Computed values

[PET-MAD-S 1.6 (machine-learned potential)] Li4AgF5 [I4/mmm] (remark: without LO-TO splitting): highest optical phonon frequency at Γ = 622 cm^-1
[DFT-r2SCAN] ZrMoNiSi2 [I-4m2]: DOS near EF (about ±0.2 eV) = 0.637 states/eV per atom
[DFT (LDA)] trigonal zinc aluminum sulfide Zn2Al2S5 [No. 164]: formation enthalpy = -0.9 eV per atom
[DFT-PBE] cubic PtSi (platinum silicide) [No. 198]: mass per unit volume = 12.17 g/cm^3, mean nearest-neighbor separation = 2.463 angstrom, lattice parameter a = 4.957 angstrom, mean distance between the platinum site and the 13 closest atoms = 2.914 angstrom; vs experiment: PtSi (Pnma): density 12.4 g/cm³ (300 K)
[DFT (LDA)] WVS2Te2 [P-6m2], on the lattice of WMoS2Te2: DOS near EF (about ±0.2 eV) = 0.508 states/eV per atom, spin polarisation near the Fermi level = -18.41 %, highest spin moment of any atom = 0.667 Bohr magnetons
[rev-vdW-DF2] trigonal zirconium tin sulfide ZrSnS4 [No. 156]: cell volume per atom = 23 Å^3/atom
[DFT-r2SCAN] trigonal Sr3ZrTiRuO9 [No. 156], -1.6% strain applied along the [0001] axis: DOS near EF (about ±0.4 eV) = 0.158 states/eV per atom, spin polarisation near the Fermi level = -99.11 %, highest spin moment of any atom = 1.111 Bohr magnetons
[DFT (LDA)] zinc-blende boron phosphide: cell volume per atom = 11 Å^3/atom; vs experiment: volume 11.77 Å³/atom (diffraction)